Calculated properties

We ran MACE-MPA-0 (machine-learned potential) on TiNbHf2O8 (P-42m) (-0.8% strain applied along the [001] axis) and found that its volume is 10.8 Å³ per atom.
When Al5CuMoW (P4/mmm) is calculated with GGA-PBEsol, the density of states within about 0.2 eV of the Fermi level is 0.125 states/eV per atom.
We ran SevenNet-0 (machine-learned potential) on an atomically thin sheet of MoSe2 (uniaxial strain of -1.2% in the sheet plane, transverse to the shortest primitive vector) and found that its energy relative to the unstrained cell is 0.895 meV/atom and its uniaxial stress, positive in tension is -0.741 N/m.
When CaRb2H4 (I4/mmm) ((110) in-plane biaxial strain of -1%) is calculated with r²SCAN, the volume is 20.9 Å³ per atom. In experiments on unstrained CaRb2H4 (I4/mmm), the volume is 21.57 Å³/atom (diffraction).
When In2Al4N5Sb (P3m1) (+1% biaxial strain in the (0001) plane) is calculated with r²SCAN+rVV10, the density of states within about 0.4 eV of the Fermi level is 0.107 states/eV per atom.
When MnPO4 (Cmcm) (+1% biaxial strain in the (001) plane) is calculated with SevenNet-0 (machine-learned potential), the volume is 11.5 Å³ per atom.
We ran GGA-PBE on BiSbO4 (I41/a) and found that its density is 7.763 g/cm³, its mean distance to the nearest neighbour is 2.014 Å, its lattice constant a is 5.391 Å, its lattice constant c is 11.62 Å and its mean distance from the Sb site to its 4 nearest neighbours is 1.931 Å.
When SrPbTi2O6 (P4/mmm) (+2.25% biaxial strain in the (001) plane) is calculated with mBJ (remark: doubtful), the hole mass (harmonic mean over directions) is 1.944 m_e.